Calculated properties

AgSb in P6_3/mmc / the learned potential PET-MAD, at its own relaxed structure and not DFT's / volume in a learned potential, at its own relaxed structure 23.61 Å³ per atom / formation energy in a learned potential, at its own relaxed structures 0.165 eV per atom / energy above rivals in a learned potential, at its own relaxed structures 165 meV per atom
MnFeF5 in C2/c / r²SCAN+U / bulk modulus 83 GPa
DyZr3N2 in R-3m / r²SCAN (remark: 4f moments left out; the magnetic order is undecided) / net magnetic moment 0.05 μB per atom
Pd5Si2F2 in I4/mmm / r²SCAN / density 7.75 g/cm³ / energy above competing phases 308 meV/atom / cohesive energy 4.55 eV/atom / states at Fermi level 0.52 per eV per atom
Ba7Mo4Tc4O24 in P-43m / r²SCAN / volume 13.2 Å³ per atom
CoPt2IrTe6 in P-3m1 / r²SCAN+rVV10 / formation energy -0.33 eV per atom
ordered Cs4Te0.5S0.5 in Fm-3m / HSE / calculated band gap 0.00 eV
Mo7Si3 in Fmmm / r²SCAN / net magnetic moment 0.00 μB per atom
LaSbO4 in P2_1/c / a learned potential, on a structure that the potential relaxed and DFT didn't / volume by a learned potential, on a structure that it relaxed and DFT didn't 13.47 Å³ per atom / formation energy by a learned potential, on a structure that it relaxed and DFT didn't -2.678 eV per atom / energy above rivals by a learned potential, on a structure that it relaxed and DFT didn't -43 meV per atom
orthoferrite YbFeO3 / r²SCAN / volume 10.9 Å³ per atom [experimental value: volume 11.01 Å³/atom (diffraction)]
Nb2SeO6 in P2_1 / r²SCAN+rVV10 / density 4.75 g/cm³ / energy above competing phases 98 meV/atom / cohesive energy 6.02 eV/atom
KNaPdTe2 in Cmc21 / r²SCAN+rVV10 / volume 29.6 Å³ per atom
CuGe3 in Cmmm / r²SCAN / net magnetic moment 0.00 μB per atom
GeRu2O7 in C222_1 / r²SCAN+rVV10 / volume 10.1 Å³ per atom
TaMoFe4Al2 in P4/mmm / r²SCAN / volume 13.1 Å³ per atom
CrTiF8 in Cmm2 / r²SCAN+U+rVV10 (remark: the magnetic order is undecided) / net magnetic moment 0.20 μB per atom
BaMn3Se4 in Pnma / r²SCAN / formation energy -1.24 eV per atom
GaAlO3 in R3c / r²SCANh / calculated band gap 5.85 eV [experimental value: GaAlO3 (alloy, R-3c): band gap 6.45 eV (film, XPS energy-loss onset)]
VAs in P6_3/mmc / r²SCAN / formation energy -0.55 eV per atom
GeSi3 in Pmma / r²SCAN / density 3.14 g/cm³ / energy above competing phases 6 meV/atom / cohesive energy 4.46 eV/atom
LiAgGeO2 in Cm / r²SCAN / volume 11.3 Å³ per atom
TcNiSi2 in P4/mmm / r²SCAN / density 7.34 g/cm³ / energy above competing phases 89 meV/atom / cohesive energy 5.52 eV/atom / states at Fermi level 0.35 per eV per atom
Ga2TiS4 in P-3m1 / r²SCAN+rVV10 / bulk modulus 42 GPa
Fe11O16 in Cc / r²SCAN+U / lead of the best altermagnetic order over the best other -56.8 meV per magnetic atom
BaB6 in Pm-3m, (100)-oriented surface / r²SCAN / work function 2.40 eV [experimental value: work function 3.4 eV ((100) face, 300 K, field-emission retarding potential)]
Tc5RuSb in P4/mmm / r²SCAN / formation energy 0.24 eV per atom
BeMo2O4 in Ima2 / r²SCAN+U / volume 10.2 Å³ per atom
Cs4PtAu2 in I-42d / r²SCAN / density 6.34 g/cm³ / energy above competing phases 38 meV/atom / cohesive energy 2.42 eV/atom
NaMn2PtAs in P4/nmm / r²SCAN / formation energy -0.63 eV per atom
FeCoNi2Ge2 in P-3m1 / r²SCAN / formation energy -0.14 eV per atom
Fe3(OH)9·H2O in R3 / r²SCAN+U+rVV10 / formation energy -1.23 eV per atom
Al3NbO6 in P6_3/mmc / r²SCAN / formation energy -3.07 eV per atom